{"compound": "cubic ordered Sr₀.₂₅Ca₀.₇₅Po", "space_group": "Pm3̄m", "method": "r2SCAN", "bulk modulus B [GPa]": 34}
{"compound": "tetragonal intermetallic MgSnBi₂", "space_group": "I4̄2d", "method": "PET-OMAD-S (machine-learned potential)", "bulk modulus B [GPa]": 34}
{"compound": "monoclinic molybdenum zirconium tungsten carbide (MoZrW₂C₄)", "space_group": "P2/m", "method": "PET-OMAD-S (machine-learned potential)", "bulk modulus B [GPa]": 312}
{"compound": "ZrW3", "space_group": "Immm", "method": "PET-OMAD-S (machine-learned potential)", "bulk modulus B [GPa]": 219}
{"compound": "MgY2SnO6", "space_group": "P-6m2", "method": "MACE-MPA-0 (machine-learned potential)", "bulk modulus B [GPa]": 141}
{"compound": "tetragonal intermetallic Ti₂MoSn", "space_group": "P4₂/mmc", "method": "PET-OMat-S (machine-learned potential)", "remark": "doubtful: the cell is unstable against strain in DFT", "bulk modulus B [GPa]": 144}
{"compound": "CaGaAsO", "space_group": "P63mc", "method": "HISS", "bulk modulus B [GPa]": 71}
{"compound": "rhombohedral lead bismuth oxide (Pb₃BiO₆)", "space_group": "R3̄", "method": "SevenNet-l3i5 (machine-learned potential)", "bulk modulus B [GPa]": 80}
{"compound": "Nb4CrMoB4", "space_group": "P4/m", "system": "on the lattice of Nb4CrCuB4", "method": "MACE-MPA-0 (machine-learned potential)", "bulk modulus B [GPa]": 366}
{"compound": "trigonal La₂InGaC₂O₂", "space_group": "P3m1", "method": "r2SCAN", "bulk modulus B [GPa]": 125}
{"compound": "Ba2ScTaO6", "space_group": "P4/mmm", "method": "MACE-MPA-0 (machine-learned potential)", "bulk modulus B [GPa]": 147}
{"compound": "orthorhombic Tl₂PdF₃Cl", "space_group": "Amm2", "method": "r2SCAN", "bulk modulus B [GPa]": 24}
{"compound": "orthorhombic intermetallic NiIr₂Cu₃", "space_group": "Pmmm", "method": "r2SCAN", "bulk modulus B [GPa]": 229}
{"compound": "cubic GaSe (gallium selenide)", "space_group": "Fm3̄m", "experimental value": "GaSe (P-6m2): bulk modulus = 28.6 GPa (the Reuss average, which is a lower bound, from measured elastic constants)", "method": "r2SCAN", "bulk modulus B [GPa]": 66}
{"compound": "tetragonal ordered Sn₀.₅Si₆.₅Pb", "space_group": "P4̄2m", "method": "PBEsol", "bulk modulus B [GPa]": 76}
{"compound": "monoclinic Ba₄Au₂AsP", "space_group": "P2/m", "method": "PET-OMat-S+D3(BJ) (machine-learned potential)", "bulk modulus B [GPa]": 29}
{"compound": "tetragonal potassium nickel chloride (K₂NiCl₅)", "space_group": "I4mm", "method": "PBEsol", "bulk modulus B [GPa]": 16}
{"compound": "cubic intermetallic LiTiCoSn", "space_group": "F4̄3m", "method": "LDA", "bulk modulus B [GPa]": 146}
{"compound": "monoclinic manganese iridium oxide (Mn₂IrO₄)", "space_group": "P2/m", "method": "r2SCAN", "bulk modulus B [GPa]": 148}
{"compound": "orthorhombic manganese cobalt silicide (Mn₂Co₅Si)", "space_group": "Pbam", "method": "MACE-MPA-0 (machine-learned potential)", "bulk modulus B [GPa]": 175}
{"compound": "orthorhombic CdHgSSe", "space_group": "Ima2", "method": "PET-OMat-S (machine-learned potential)", "bulk modulus B [GPa]": 47}
{"compound": "Rb2Si3Te5", "space_group": "C2/m", "method": "r2SCAN", "bulk modulus B [GPa]": 20}
{"compound": "orthorhombic intermetallic Pd₂In₃Bi", "space_group": "Fmm2", "method": "PBEsol", "bulk modulus B [GPa]": 93}
{"compound": "α-molybdenum diboride", "space_group": "P6/mmm", "experimental value": "bulk modulus = 317 GPa (powder, synchrotron XRD in a diamond anvil cell to 32.1 GPa)", "method": "r²SCAN+rVV10", "bulk modulus B [GPa]": 317}
{"compound": "orthorhombic C₄H₆N₂Se₂Ge", "space_group": "Pmmn", "method": "rVV10", "remark": "doubtful: it relaxed to a cell whose proportions differ from the given one's by over 8%", "bulk modulus B [GPa]": 11}
{"compound": "MgAg2SiSe4", "space_group": "I-42m", "method": "PET-OMat-S (machine-learned potential)", "bulk modulus B [GPa]": 48}
{"compound": "rhombohedral InGa₂BSb₄", "space_group": "R3m", "method": "PET-OMat-S (machine-learned potential)", "bulk modulus B [GPa]": 49}
{"compound": "ZrNbSi2P2", "space_group": "P4mm", "method": "PBEsol", "bulk modulus B [GPa]": 160}
{"compound": "hexagonal NaInSbH", "space_group": "P6₃mc", "method": "PET-MAD-S 1.6 (machine-learned potential)", "bulk modulus B [GPa]": 26}
{"compound": "hexagonal Zr₃PtNiCuAl₃", "space_group": "P6̄", "method": "r2SCAN", "bulk modulus B [GPa]": 148}
{"compound": "Ni2CuSn", "space_group": "Pmmn", "method": "PET-OMat-S (machine-learned potential)", "bulk modulus B [GPa]": 150}
{"compound": "triclinic calcium manganese niobium oxide (CaMn₂NbO₆)", "space_group": "P1", "method": "CHGNet 0.3.0 (machine-learned potential)", "bulk modulus B [GPa]": 99}